Calculated properties

DFT-PBEsol predicts that monoclinic InGaSnO₅ [#10] (remark: doubtful: it includes the strain energy of another functional's geometry) has a formation enthalpy of -1.7 eV/atom.
DFT-PBE predicts that orthorhombic WVO₄ [#65] has a formation enthalpy of -2.1 eV/atom.
MACE-MPA-0 (machine-learned potential) predicts that orthorhombic W₂In₂BC [#38] has a formation enthalpy of 0.3 eV/atom.
DFT-PBEsol predicts that gallium phosphide (GaP) has a formation enthalpy of -0.4 eV/atom. In experiments on it, the formation enthalpy is -100 kJ/mol, or -0.53 eV/atom (298 K, thermochemical tables).
MACE-MPA-0 (machine-learned potential) gives tetragonal TiCoAgAl [#99] a formation enthalpy of -0.3 eV/atom.
DFT (LDA) gives tetragonal BaSrHf₂O₆ [#123] (remark: doubtful) a formation enthalpy of -3.8 eV/atom.
DFT (LDA) gives tetragonal ordered MnS₀.₅Se₀.₅ [#99] (remark: doubtful: it includes the strain energy of another functional's geometry) a formation enthalpy of -0.4 eV/atom.
LAK gives TiNiCuAl [P4mm] (remark: doubtful: it includes the strain energy of another functional's geometry) a formation enthalpy of -0.3 eV/atom.
DFT (LDA) gives monoclinic CoZn₂O₃ [#8] a formation enthalpy of -1.4 eV/atom.
optB86b-vdW predicts that tetragonal ordered GaAs₀.₂Sb₀.₈ [#123] (remark: doubtful: it includes the strain energy of another functional's geometry) has a formation enthalpy of 0.1 eV/atom.
DFT (r2SCAN) predicts that CaTl2Sn [P4/mmm] has a formation enthalpy of -0.3 eV/atom.
TPSS gives orthorhombic MoPt [#51] (remark: doubtful: it includes the strain energy of another functional's geometry) a formation enthalpy of -0.3 eV/atom.
DFT-PBE gives tetragonal K₂TaSbO₆ [#123] a formation enthalpy of -2.1 eV/atom.
WC predicts that orthorhombic Ti₂WVO₈ [#65] (remark: not the ground state) has a formation enthalpy of -2.8 eV/atom.
DFT (LDA) predicts that orthorhombic KLaHf₂O₆ [#25] has a formation enthalpy of -3.7 eV/atom.
PET-MAD-S 1.6 (machine-learned potential) gives rhombohedral ordered In₀.₅Al₀.₅N [#160] a formation enthalpy of -0.8 eV/atom.
DFT-PBE predicts that 2-MnP4 [P-1] (remark: doubtful: it includes the strain energy of another functional's geometry) has a formation enthalpy of -0.4 eV/atom.
DFT-PBE predicts that monoclinic ZrIr₃Si₃Ge [#6] has a formation enthalpy of -0.5 eV/atom.
rev-vdW-DF2 gives trigonal GaAlB₂N₄ [#156] a formation enthalpy of -0.4 eV/atom.
DFT-PBE gives tetragonal WReO₆ [#123] (initial space group P4/mmm) (remark: doubtful: it includes the strain energy of another functional's geometry) a formation enthalpy of -1.9 eV/atom.
MS2 predicts that tetragonal TiWRu₂ [#123] has a formation enthalpy of -0.3 eV/atom.
PET-OMat-S (machine-learned potential) predicts that trigonal GePb₃C₃Sn [#156] (remark: doubtful: it includes the strain energy of another functional's geometry) has a formation enthalpy of 1.1 eV/atom.
DFT-PBE gives Er2Fe17C2 [C2/m] a formation enthalpy of -0.1 eV/atom.
DFT-PBE gives orthorhombic Be₃ZnO₄ [#38] a formation enthalpy of -2.3 eV/atom.